First-principles data

compound	symmetry	case	method	remark	result	experiment
CdZnO2	P3m1	+2.25% biaxial strain in the (0001) plane	PET-OMat-S (machine-learned potential)	-	volume per atom 15 Å³/atom	-
Al3As5GaIn	No. 160	+0.75% (0001) biaxial strain	GGA-PBE	-	effective mass of electrons 0.04 m₀	-
Al2CoNi	No. 123	-1.2% (110) biaxial strain	SevenNet-0 (machine-learned potential)	-	strain energy Es 1.312 meV/atom; average in-plane normal stress (+ tensile, − compressive) -1.452 GPa	-
Cl3P3Sb4	No. 8	-	GGA-PBE	-	volume per atom 30 Å³/atom	-
GeMg2O4Zn	No. 160	-	WC	-	volume per atom 10 Å³/atom	-
CaGaN	No. 129	+1.6% (001) biaxial strain	GGA-PBEsol	-	volume per atom 16 Å³/atom	unstrained CaGaN (P4/nmm): volume = 16.05 Å³/atom (diffraction)
BiGeSbTe4	No. 12	-	GGA-PBEsol	doubtful: the average over energy may be far from the value at the Fermi level itself, and can even change the other way	mean density of states in a window of roughly ±0.4 eV centred on EF 0.441 states/eV per atom	-
TiF3	R-3c	on the lattice of InF3	GGA-PBE	-	mean density of states in a window of roughly ±0.4 eV centred on EF 0.527 states/eV per atom; spin polarization around the Fermi energy 97.45 %; highest spin moment of any atom 0.917 Bohr magnetons	-
Mo3N4Ta3	No. 99	+1% strain along [110], no Poisson relaxation	SevenNet-0 (machine-learned potential)	-	lowest optical-branch frequency at the BZ center (negative for an imaginary mode) 22.21 cm⁻¹	-
HS	No. 225	-	PET-OMat-S (machine-learned potential)	doubtful: it includes the strain energy of another functional's geometry	relative energy vs. the P41212 polymorph 1225 meV/atom	-
MoSeTe	P-6m2	-	B3LYP	-	calculated direct gap Eg,dir 1.347 eV	-
Hf4S3Se2Te3	-	two-dimensional structure, -1% equibiaxial in-plane strain	GGA-PBE	-	mean nearest-neighbour distance 2.646 Å; thickness between the outermost atoms 3.976 Å; distance from tellurium to the closest atom in its first coordination shell 2.879 Å; longest center-to-vertex distance in the Te coordination polyhedron 2.918 Å	-
OSSn2	-	two-dimensional structure, -2% equibiaxial in-plane strain	HSE06@PBE	-	calculated Eg 2.0 eV	-
GeSi4Sn	No. 156	-1.5% uniaxial strain parallel to [1-100]	DFT-LDA	-	lowest optical-branch frequency at the BZ center (negative for an imaginary mode) 61.74 cm⁻¹	-
6H-SiC	P63mc	started as P63mc (form 2)	GFN1-xTB (tight binding)	-	bulk modulus B0 204 GPa	bulk modulus = 215 GPa (6H, single crystal)
w-AsB	-	-	DFT-LDA	-	effective mass of electrons 0.32 m₀	-
IrNi2PtSi4	No. 6	-	GGA-PBEsol	-	mean density of states in a window of roughly ±0.2 eV centred on EF 0.240 states/eV per atom	-
Ag2Mn2TeO6	C2/m	-	r²SCAN	-	highest spin moment of any atom 4.520 Bohr magnetons	-
HLi	No. 225	-3% uniaxial strain parallel to [110]	r²SCAN	-	calculated Eg 3.4 eV	-
HgSe4SiZn	No. 82	-	PET-OMAD-S (machine-learned potential)	without LO-TO splitting	highest phonon wavenumber at q = 0 (without LO–TO splitting) 416 cm⁻¹	-
AgBaF3	No. 221	-	AM05	-	volume per atom 18 Å³/atom	-
Ga2V	No. 180	-	GGA-PBEsol	-	volume per atom 15 Å³/atom	-
BiK6Sb	No. 187	-	PET-MAD-S 1.6 (machine-learned potential)	without LO-TO splitting	highest phonon wavenumber at q = 0 (without LO–TO splitting) 133 cm⁻¹	-
Co9Ge4Sr	No. 140	-	GGA-PBE	-	highest spin moment of any atom 1.270 Bohr magnetons	-
As2B3GaN2	No. 25	external pressure of 8 GPa	GFN1-xTB (tight binding)	doubtful: it relaxed to a cell whose proportions differ from the given one's by over 8%	volume per atom 11 Å³/atom	-
AuCoMg	No. 38	external pressure of 5 GPa	r²SCAN	-	DOS at the Fermi level 0.478 states/eV per atom; spin polarization around the Fermi energy -35.71 %; highest spin moment of any atom 1.869 Bohr magnetons	-
TaVO5	I4mm	at 12 GPa	GGA-PBE	-	volume per atom 16 Å³/atom	TaVO5 (Pnma) at ambient pressure: volume = 16.19 Å³/atom (diffraction)
ZrHfO4	R-3m	on the lattice of ZrTiO4	GGA-PBEsol	doubtful	second-order elastic constant C12 238.3 GPa	-
InLiO	No. 123	-	SevenNet-0 (machine-learned potential)	-	volume per atom 14 Å³/atom	-
AlLi2O4V	No. 10	-	GGA-PBEsol	-	highest spin moment of any atom 1.791 Bohr magnetons	-
InS	-	two-dimensional structure, +6% equibiaxial in-plane strain	GGA-PBEsol	-	mean nearest-neighbour distance 2.577 Å; thickness between the outermost atoms 4.897 Å; distance from sulfur to the closest atom in its first coordination shell 2.577 Å; longest center-to-vertex distance in the S coordination polyhedron 2.577 Å	-
GeSc2Te4	R3m	-	r2SCAN+rVV10	-	theoretical density 5.429 g/cm³; mean nearest-neighbour distance 2.847 Å; lattice constant a 4.089 Å; length of lattice vector c 42.65 Å; avg. NN distance at the Sc site (6 neighbors) 2.932 Å	-